Simulation summary

According to PBE+D3, ordered In0.5Al0.5Sb in R3m ([11-20], [0001] shear strain component = +2.25%) has a minimum optical phonon frequency ω_min at the Γ point (imaginary modes negative) of 39.08 cm^-1. When unstrained Ni3Fe (Pm-3m) is measured, the volume is 11.14 Å³/atom (diffraction). According to EAM (force field), Ni3Fe in I4/mmm (+2.4% biaxial strain parallel to (001)) has an atomic volume of 11 A^3/atom. At the Stillinger-Weber (force field) level, CdHgZnS3 in P3m1 shows an elastic stiffness coefficient c44 of 29.32 GPa, a ν_VRH of 0.311, a polycrystalline P-wave velocity of 4.650 km s⁻¹, a shear sound speed (polycrystalline) of 2.437 km s⁻¹ and a Debye temperature from elastic constants of 284.9 K. According to PET-OMat-S (machine-learned potential), WNbAl6 in P4/mmm has an atomic volume of 16 A^3/atom. Measurements on Sr4Ti3O10 (I4/mmm) find a band gap of 3.39 eV (film, 49.3 nm, in the basal plane, ellipsometry and reflectivity). At the DFT (PBE) level, n = 3 Ruddlesden–Popper Sr4Ti3O10 shows a theoretical electronic band gap of 1.8 eV. According to WC, kappa-Co3AlC in Pm-3m (remark: doubtful: the average over energy may be far from the value at the Fermi level itself, and can even change the other way) has a near-Fermi-level density of states (DOS, window half-width ≈ 0.2 eV) of 0.529 states/eV per atom. Measurements on unstrained MgSiN2 (Pna21) find a static permittivity of 9.5 (powder). At the RPBE level, MgSiN2 in P3m1 (+0.5% biaxial strain parallel to (0001)) shows a static dielectric constant κ of 10. At the DFT (PBEsol) level, Sr2TiBiO6 in P4/mmm (remark: doubtful) shows a near-Fermi-level density of states (DOS, window half-width ≈ 0.2 eV) of 0.066 states/eV per atom. At the DFT (r2SCAN) level, ordered MgS0.25Se0.5Te0.25 in P3m1 shows an average electron effective mass of 0.24 mₑ. According to DFT (PBE), La2LuAlO6 in P-6m2 has an atomic volume of 15 A^3/atom. At the DFT (PBE) level, ordered Ga0.5Al0.5N in P3m1 (-1.5% biaxial strain parallel to (0001)) shows a strain energy of 7.048 meV per atom and an average in-plane normal stress (+ tensile, − compressive) of -6.752 GPa. According to DFT (LDA), GeBiInTe4 in I-4m2 (remark: doubtful: it includes the strain energy of another functional's geometry) has a formation energy of 0.0 eV atom⁻¹. In experiments on Ag2O (Pn-3m), the volume is 17.50 Å³/atom (diffraction). According to DFT (r2SCAN), cubic Ag2O has an atomic volume of 18 A^3/atom. According to DFT (PBEsol), ordered TlMg0.5Zn0.5H3 in Fm-3m has an atomic volume of 12 A^3/atom. At the hybrid DFT (HSE06) level, HgGeSe2 in Pmn21 (+2.4% biaxial strain in the (001) plane, other dimensions held) (remark: doubtful) shows a theoretical electronic band gap of 1.0 eV. According to rSCAN, a 2D sheet of SnO2 (in-plane uniaxial ε = +1%, ⊥ shortest lattice translation) (remark: doubtful) has a direction-averaged hole mass mh (harmonic mean) of 3.528 mₑ. According to BLYP+D3, KAlTe2 in I4/mcm (-1% biaxial strain parallel to (001)) has a strain energy of 1.001 meV per atom and an average in-plane normal stress (+ tensile, − compressive) of -0.499 GPa. According to MACE-MPA-0+D3(BJ) (machine-learned potential), K8SeO3 in Pm-3m has a minimum optical phonon frequency ω_min at the Γ point (imaginary modes negative) of -43.43 cm^-1. At the DFT (PBEsol) level, CaCo4O8 in R-3m (-1% uniaxial strain along [0001]) shows an atomic volume of 11 A^3/atom. According to revPBE, a sheet of IrNbS4 has an ionization potential of 5.0 eV. According to DFT (PBE), B2 LiAu has a formation energy of -0.5 eV atom⁻¹. At the DFT (LDA) level, a sheet of GeSe (+2.4% uniaxial strain along a shortest lattice vector, other dimensions held) shows a direction-averaged hole mass mh (harmonic mean) of 0.156 mₑ. At the rVV10 level, GeSb2S4 in R-3m (+0.5% biaxial strain parallel to (0001)) shows a theoretical electronic band gap of 0.0 eV. In the lab, Sn (I41/amd) shows a volume of 27.06 Å³/atom (298 K, diffraction). At the GFN1-xTB (tight binding) level, Sn in Ia-3 shows an atomic volume of 30 A^3/atom.